Calculations on Ra2TiPoO6 [Imm2] with DD-r2SCANH with spin-orbit coupling yield an offset of the lowest direct gap above the band gap computed with DD-r²SCANH of 0.02 eV.
Calculations on β-BaHf(PO4)2 with r²SCAN yield an E_f of -3.10 eV per atom.
With r²SCAN, we obtain for Pd2AgSn6 [Immm] an E_f of -0.17 eV per atom.
Calculations on Li3AlS3 [P2_1] with r2SCAN+rVV10 yield a D_calc of 1.94 g/cm³, a decomposition energy (negative if stable) of 58 meV/atom and a cohesive energy Ec of 3.98 eV per atom.
Calculations on Ba5Al2Pb [I4/mcm] (no spin) with r²SCAN yield a D_calc of 4.53 g/cm³, a cohesive energy Ec of 2.88 eV per atom and a DOS at the Fermi level of 1.507 per eV per atom.
Calculations on U2Pt [Pnma] with r²SCAN yield an E_f of -0.45 eV per atom.
With r²SCAN, we obtain for cobalt dioxide (CoO2) [Pnma] a maximum magnetic moment on an individual atom of 0.62 Bohr magnetons, a magnetization of 0.00 T, a magnitude of the spin polarisation P at the Fermi energy of 0.0 % and a magnetic energy difference ΔE = E_other − EFM (lowest-energy other order) of -12 meV per magnetic atom.
With r2SCAN+rVV10, we obtain for Rb2TlScCl6 [Fm-3m] (no spin) an E_f of -2.16 eV per atom.
Calculations on Ca3In2Si3O12 garnet with a Pourbaix diagram (r2SCAN, with tabulated energies of ions and oxides) yield a log₁₀ of molal solubility at 1 V and pH 13 of -4.0.
With r2SCAN+U, we obtain for Mn2Fe5O12 [P1] a computed energy band gap of 0.24 eV.
Calculations on A15 Mo3Ga with r²SCAN yield a bulk elastic modulus of 244 GPa.
Calculations on Ca2MgGe2 [P4/mbm] with GGA-PBE yield a bulk elastic modulus of 46 GPa.
With GGA-PBEsol, we obtain for Na3MoRh2As3 [P2_1/m] a mean atomic volume of 19.1 A^3/atom.
With HSE06, we obtain for LiGeBO4 [I2_12_12_1] a computed min. direct gap of 5.95 eV.
With r²SCAN, we obtain for Ba2Mg12Ru3Sn2 [R-3m] a maximum magnetic moment on an individual atom of 0.68 Bohr magnetons, a magnetization of 0.10 T, a magnitude of the spin polarisation P at the Fermi energy of 40 % and a magnetic energy difference ΔE = E_other − EFM (lowest-energy other order) of 37.2 meV per magnetic atom.
Calculations on BaRhGe3 [I4mm] with r²SCAN yield a net spin moment of 0.00 μB per atom.